Computed values

[revTPSS] VZrTi2Si4 (space group Pmmm, no. 47), keeping the Ti2TaVSi4 lattice: N(E) within ~0.2 eV of EF = 0.511 states/eV per atom
[DFT (LDA)] TlO4Cl (space group F-43m), -1.5% biaxial strain in the (001) plane: strain energy Es = 1.474 meV per atom, avg. in-plane stress (+ = tension) = -1.021 GPa
[DFT-PBE] aluminum tantalate (space group P2/c, no. 13): calculated lowest direct band-gap energy E_dir = 3.877 eV
[DFT-PBEsol] V2WNbSi4 (space group Pmm2, no. 25): density = 7.287 g cm⁻³, average nearest-neighbor distance ⟨dNN⟩ = 2.546 Å, lattice constant a = 3.066 Å, b lattice parameter = 7.802 Å, unit-cell edge length c = 4.677 Å, average distance from the W site to its 12 nearest neighbors = 2.719 Å
[DFT-PBE] Sr2TiRuO6 (space group P4/mbm), +2% biaxial strain in the (001) plane: εzz (z normal to the (001) plane) = -1.281 %
[DFT-PBE] titanium orthosilicate (space group F-43m, no. 216): bulk modulus K = 112 GPa
[PBE+rVV10L] Bi4N3F3 (space group C2/m, no. 12): calculated energy band gap = 0.00 eV
[DFT-PBE] α-titanium: lattice constant a = 2.938 Å, unit-cell edge length c = 4.653 Å, density = 4.569 g cm⁻³, average nearest-neighbor distance ⟨dNN⟩ = 2.879 Å, d_min(Ti–any atom) = 2.879 Å; vs measured: a = 2.95, c = 4.68 Å (hcp (α), 293 K, X-ray diffraction), density = 4.5 g/cm³ (α, hexagonal)
[DFT-r2SCAN] SnHfS2Se2, sheet, uniaxial Δa/a0 = +1.5%, with a the shortest lattice vector: strain energy Es = 2.054 meV per atom, uniaxial stress (tension positive) = 1.059 N/m
[DFT-PBE] WTiNb2O8 (space group Cm, no. 8), +1.5% strain along [001], no Poisson relaxation: N(E) within ~0.4 eV of EF = 0.377 states/eV per atom
[DFT (LDA)] TaRuO4 (space group P21/c): maximum spin magnetic moment on a single atom = 0.002 μ_B
[PET-MAD-S 1.6 (machine-learned potential)] GaCo2CuO4 (space group C2/m, no. 12), ε_biax = +0.8% in the (100) plane: volume = 10.2 Å³/atom
[PBE+D3] BiSrSbO6 (space group P312, no. 149), pressurized to 5 GPa (remark: doubtful): hole effective mass mh* harmonically averaged over directions = 3.414 m₀
[optB88-vdW] Pb2SbTaO6 (space group Fm-3m, no. 225) (remark: doubtful: the gap is so narrow that the bands may be crossed or inverted): calculated energy band gap = 0.10 eV
[DFT-PBEsol] Cr2Zr4C3N3 (space group P4mm, no. 99), ferromagnetic: net spin moment = 0.39 Bohr magnetons per atom
[DFT-PBE] 6H-zinc sulfide (remark: without LO-TO splitting): maximum zone-center phonon frequency (no LO-TO splitting) = 327 1/cm; vs measured: ZnS (F-43m): highest zone-centre phonon = 277 cm⁻¹ (Raman scattering at room temperature)
[DFT (LDA)] Ni (space group P63/mmc) (remark: without LO-TO splitting): maximum zone-center phonon frequency (no LO-TO splitting) = 324 1/cm
[DFT-PBE] MnScO3 (space group R-3c, no. 167): net spin moment = 0.80 Bohr magnetons per atom
[PET-OMat-S (machine-learned potential)] MnCr2O4 (space group Fd-3m): volume = 11.4 Å³/atom; vs measured: volume = 10.72 Å³/atom (diffraction)
[DFT (LDA)] R8 silicon (space group R-3, no. 148): bulk modulus K = 90 GPa; vs measured: bulk modulus = 108 GPa (Si-XII (r8), pressure derivative fixed at 5, compression)
[DFT-PBE] α-gallium nitride, ε_biax = +4.5% in the (0001) plane: strain energy Es = 52.83 meV per atom, avg. in-plane stress (+ = tension) = 14.79 GPa
[DFT-PBEsol] Al2Zn2O5 (space group P63/mmc, no. 194), ε_biax = -1% in the (10-10) plane: unit-cell edge length c = 22.09 Å, density = 4.819 g cm⁻³, average nearest-neighbor distance ⟨dNN⟩ = 1.905 Å, shortest Zn–X distance (X in the first shell) = 1.933 Å, maximum first-shell Zn–neighbour separation r_max = 1.956 Å, εzz (z normal to the (10-10) plane) = 1.090 %
[PBE+D3] Sn3S5Se (space group P3m1, no. 156), uniaxial strain ∥ [11-20]: -1%: hole effective mass mh* harmonically averaged over directions = 0.557 m₀
[DFT-PBEsol] In4Au (space group Ccce, no. 68): N(E) within ~0.2 eV of EF = 0.376 states/eV per atom
[DFT-r2SCAN] Zr3HfO8 (space group Pmmm, no. 47): ΔHf = -3.70 eV/atom
[PET-MAD-S 1.6 (machine-learned potential)] Al2Nb3TiC2 (space group P3m1, no. 156), ε_biax = -1.2% in the (0001) plane: strain energy Es = 4.083 meV per atom, avg. in-plane stress (+ = tension) = -3.903 GPa
[DFT (LDA)] Ga4Te2SeS (space group P3m1): bulk modulus K = 31 GPa
[GW (G₀W₀@PBE)] greenockite (cadmium sulfide): calculated energy band gap = 2.19 eV; vs measured: band gap = 2.42 eV
[MACE-MPA-0 (machine-learned potential)] ZnMg3O4 (space group Cmmm, no. 65), ε_biax = -3% in the (001) plane: lowest zone-center optical phonon frequency (negative if imaginary) = 152.1 1/cm
[DFT-r2SCAN] VNaS2 (space group C2/m, no. 12), ε_biax = +3% in the (001) plane (remark: doubtful: the cells may be in different spin or electronic states, so their differences needn't come from the stated change): calculated energy band gap = 0.00 eV
[SevenNet-l3i5 (machine-learned potential)] PtSnTe4 (space group P2/m, no. 10) (remark: doubtful: it includes the strain energy of another functional's geometry): ΔHf = -0.24 eV/atom
[DFT-PBEsol] CoRu3 (space group P-6m2, no. 187), +2% biaxial strain in (0001), no Poisson relaxation (remark: doubtful): N(E) within ~0.2 eV of EF = 1.277 states/eV per atom, mean Fermi velocity ⟨vF⟩ = 3.430 10⁵ m/s, strain energy Es = 28.11 meV per atom, avg. in-plane stress (+ = tension) = 15.52 GPa